Simulation summary

DFT-HSE06 run on NiAs-type TiSe (space group P63/mmc), S substituting for Se, 1 in 18 finished: electronic density of states near the Fermi level (within about 0.4 eV) = 0.406 states/eV per atom
DFT-r2SCAN run on EuCa2SnPb3 (space group C2/c) finished: ΔHf = -0.6 eV atom⁻¹
BEEF-vdW run on fluorite-type CoSi2 (space group Fm-3m), chromium incorporated on the silicon sublattice (CrSi), 1 out of 16 finished: substitutional energy = 0.7 eV
DFT-PBEsol run on In4AlP4As (space group Imm2), tin incorporated on the indium sublattice (SnIn) (site 3 of 4), 1 out of 12 finished: substitutional energy = 1.1 eV
DFT-r2SCAN run on Mg2CuTeO6 (space group P1) finished: highest spin moment of any atom = 0.697 Bohr magnetons
r²SCAN+SOC run on Ti2Rh9Cu (space group P4/mmm) finished: electronic density of states near the Fermi level (within about 0.4 eV) = 0.876 states/eV per atom
PET-MAD-S 1.6 (machine-learned potential) run on ordered Nb3Al0.5Ga0.5 (space group Pm-3) finished: mixing energy relative to Nb3Al and Nb3Ga in the Pm-3n structure = 0.135 meV atom⁻¹
DFT-r2SCAN run on Zr2S3 (space group P-31c), tantalum incorporated on the zirconium sublattice (TaZr) (site 2 of 3), 1 out of 16 finished: cell length a = 6.266 Å, cell parameter along the c axis = 12.24 Å, average nearest-neighbor distance at the 6-coordinate dopant site = 2.497 Å, relative change in volume per atom = -1.337 %
mBEEF run on MgB2C2 (space group Pnnm), (001) surface, 8.3 Å film finished: E_vac − E_VBM = 5.4 eV
DFT-PBEsol run on FeGe2 (space group P42/mnm), neutral iron monovacancy (VFe), 24 atoms/cell (remark: doubtful: the moment doesn't fit the electron count, so bands are partly filled on this k-mesh) finished: reflectance R at λ = 589 nm = 48.32 %, refractive index at 589 nm = 4.548, optical constant k at λ = 589 nm = 2.102, refractive index at 193 nm = 0.978, optical constant k at λ = 193 nm = 2.482
DFT (LDA) run on MoVTe4 (space group Cm), two-dimensional (2D) nanosheet, 2 ML (remark: doubtful) finished: E_vac − EF = 5.0 eV
DFT-r2SCAN run on CsRbH2Br3Cl (space group C2) finished: average volume per atom = 32 Å3/atom
r²SCAN+D3(BJ) run on Mg3Ga2SnO8 (space group Cm), Cu substituting for Mg (site 1 of 3), 1 in 6 finished: total spin magnetic moment of the cell = 1 Bohr magnetons, highest spin moment of any atom = 0.708 Bohr magnetons
r²SCAN+rVV10 run on MnCo5Ga4(101) (space group P4/mmm), slab thickness = 11.1 Å (remark: doubtful: it includes the strain energy of another functional's geometry) finished: surface formation energy = 2.6 J m-2
r²SCAN+D3(BJ) run on Ti2Sn3S4Se6 (space group Cm), two-dimensional (2D) nanosheet, 1-layer-thick film (remark: doubtful) finished: E_vac − E_VBM = 6.1 eV
r²SCAN+rVV10 run on trirutile NiTa2O6, titanium incorporated on the nickel sublattice (TiNi), 1 out of 4 finished: total spin magnetic moment of the cell = 6 Bohr magnetons, highest spin moment of any atom = 1.549 Bohr magnetons
DFT-HSE06 run on CrFe3Sb4(10-10) (space group P-3m1), slab thickness = 3.4 Å finished: electronic density of states near the Fermi level (within about 0.2 eV) = 0.211 states/eV per atom, DOS spin polarization near EF = -11.81 %, highest spin moment of any atom = 4.007 Bohr magnetons
DFT-r2SCAN run on Ni2AlP(010) (space group P21/c), slab thickness = 5.4 Å finished: E_vac − EF = 4.9 eV
optB86b-vdW run on Hf3Zr4TiN8 (space group P3m1) finished: electronic density of states near the Fermi level (within about 0.4 eV) = 0.283 states/eV per atom
MACE-MPA-0 (machine-learned potential) run on Ti2VCN2 (space group I4/mmm), molybdenum incorporated on the vanadium sublattice (Mo_V), 1 out of 5 finished: substitutional energy = 1.2 eV
r²SCAN0 run on ordered Cd0.25Zn0.75S (space group P-4m2) finished: theoretical maximum bandgap in the neighbourhood of the Fermi energy = 3.919 eV, theoretical energy of the lowest unoccupied state relative to the highest occupied state = 3.919 eV; vs observed: Cd0.25Zn0.75S (alloy, P63mc): band gap = 3.2 eV (film, optical absorption)
r²SCAN+D3(BJ)+SOC run on rock-salt NbC (space group Fm-3m), Y substituting for Nb, 1 in 27 finished: electronic density of states near the Fermi level (within about 0.4 eV) = 0.353 states/eV per atom
DFT-HSE06 run on In4AlAsSb4(100) (space group Imm2), slab thickness = 9.0 Å finished: CBM depth below vacuum = 3.8 eV
DFT-HSE06 run on open-framework Si (Si24) (space group Cmcm), Rh substituting for Si (site 3 of 3), 1 in 36 (remark: doubtful: the run may have ended in a false, metastable or unconverged electronic or spin state) finished: theoretical maximum bandgap in the neighbourhood of the Fermi energy = 0.239 eV, theoretical energy of the lowest unoccupied state relative to the highest occupied state = 0.000 eV, total spin magnetic moment of the cell = 0.500 Bohr magnetons, highest spin moment of any atom = 0.066 Bohr magnetons; vs observed: undoped Si (Si24, orthorhombic, Cmcm): band gap = 1.3 eV (direct, approximate value)